Simulation summary

[GLLB-SC] LiF in Fm-3m, at 12 GPa: effective mass of electrons = 0.97 m0
[PBEsol] rutile tin dioxide in #136, (001) biaxial strain, ε = -1.5%: effective mass of electrons = 0.18 m0; vs expt.: unstrained SnO2 (P42/mnm): electron mass = 0.3 m_e (density-of-states)
[PBEsol] zinc telluride, (001) biaxial strain, ε = -1%: effective mass of electrons = 0.09 m0; vs expt.: unstrained ZnTe (cubic, F-43m): electron mass = 0.122 m_e
[rev-vdW-DF2] cuprous oxide in #224: effective mass of electrons = 0.94 m0; vs expt.: electron mass = 1 m_e (cuprite, single crystal, 1.2 K, magneto-absorption up to 32 T with exciton level fit)